{"formula": "tetragonal Cs₂PtF₄Cl₂", "sg": "I4/mmm, no. 139", "xc": "PET-MAD-S 1.6 (machine-learned potential)", "volume [Å³ per atom]": 22.9}
{"formula": "cubic KLaSi₂O₆", "sg": "Fm-3m, no. 225", "xc": "r²SCAN", "volume [Å³ per atom]": 9.8}
{"formula": "KNaZnTe2", "sg": "I-4m2", "xc": "PET-OMat-S (machine-learned potential)", "volume [Å³ per atom]": 32.6}
{"formula": "BaCaSbH", "sg": "P-6m2", "xc": "HSE", "volume [Å³ per atom]": 28.6}
{"formula": "orthorhombic Tl₃H₂F", "sg": "Immm, no. 71", "case": "at 1.5 GPa", "xc": "GGA-PBEsol", "volume [Å³ per atom]": 17.3}
{"formula": "ZnZrF6", "sg": "R-3", "case": "-1.6% uniaxial strain along [0001]", "xc": "r²SCAN", "volume [Å³ per atom]": 16.2}
{"formula": "tetragonal Hg₂STe", "sg": "P-4m2, no. 115", "xc": "SCAN+rVV10", "volume [Å³ per atom]": 29.5}
{"formula": "phi-AgIn₂", "case": "-4.5% biaxial strain in the (110) plane", "xc": "PET-OMAD-S (machine-learned potential)", "volume [Å³ per atom]": 20.9, "expt.": "unstrained AgIn2 (I4/mcm): volume = 22.17 Å³/atom (diffraction)"}